Br5 Mo1 O1 Rb2 (space group I4mm, No. 107), in the Cs2MoOBr5 lattice; HSE06; mean distance to the nearest neighbour 2.669 Å; mean distance from the Rb site to its 12 nearest neighbours 3.882 Å
cesium mercury hafnium sulfide (Cs2Hg3Hf2S8) (space group P-1, No. 2); PBEsol (remark: doubtful); hole mass (harmonic mean over directions) 3.253 m_e
rock-salt CaO (space group Fm-3m), +5.4% shear strain between [110] and [001]; PBEsol+D3(BJ); static dielectric constant 14.8 [measured: unstrained CaO (Fm-3m): static permittivity = 11.1 (infrared dielectric response)]
osmium palladium phosphide (OsPdP) (space group F-43m, No. 216); r2SCAN+SOC; theoretical band gap 0.00 eV
barium strontium magnesium sulfide (Ba3SrMg2S6) (space group Cm, No. 8); r²SCAN; formation energy -2.09 eV/atom
titanium oxide (TiO) (space group P-62m, No. 189), +3% biaxial strain parallel to (0001); HSE06 (remark: without LO-TO splitting); highest zone-center phonon 555 cm-1
magnesium tin oxide (MgSnO3) (space group P2_1/m, No. 11), in the MgGeO3 lattice; HSE06+D3 (remark: without LO-TO splitting); highest zone-center phonon 842 cm-1
Pd7Ga (space group Fm-3m), on the lattice of Pd7Sn; PBEsol; resistivity at 300 K 22.7 μΩ cm
Zr8AgAuIn2 intermetallic (space group C2/m, No. 12), +2% biaxial strain parallel to (001); PET-MAD-S 1.6 (machine-learned potential) (remark: doubtful: it relaxed to a cell whose proportions differ from the given one's by over 8%); energy relative to the unstrained cell 0.744 meV/atom; mean in-plane stress, positive in tension 0.276 GPa
TiSn3S6Se2 (space group C2/m); r²SCAN; formation energy -0.68 eV/atom
magnesium lead sulfide (Mg2Pb3S5) (space group R-3m, No. 166), under uniaxial strain of +2% in the [1-100] direction, other dimensions fixed; r²SCAN; lowest optical phonon at the zone centre (negative if imaginary) 34.33 cm⁻¹
Hf1 O4 Si1 (space group P6_3mc, No. 186), in the TiSiO4 lattice; evGW0@r2SCAN; theoretical band gap 7.59 eV [measured: unstrained Hf1 O4 Si1 (amorphous): band gap = 6.0 eV]
magnesium mercury zinc sulfide (Mg2Hg2ZnS5) (space group R3m, No. 160); PBEsol; volume 22.9 Å³/atom
Ga4 Ge1 O4 (space group I-4, No. 82); r²SCAN; hole mass (harmonic mean over directions) 2.257 m_e
corundum V2O3 (space group R-3c), +1% biaxial strain in the (11-20) plane; optB88-vdW; density of states within about 0.2 eV of the Fermi level 0.293 states/eV per atom; spin polarisation near the Fermi level 23.17 %; largest spin moment on one atom 1.031 μB [measured: unstrained V2O3 (R-3c): ordered moment = 1.2 μB (for V)]
Ag1 F5 K1 O1 Rb1 Ti1 (space group Imm2, No. 44); r²SCAN; formation energy -2.93 eV/atom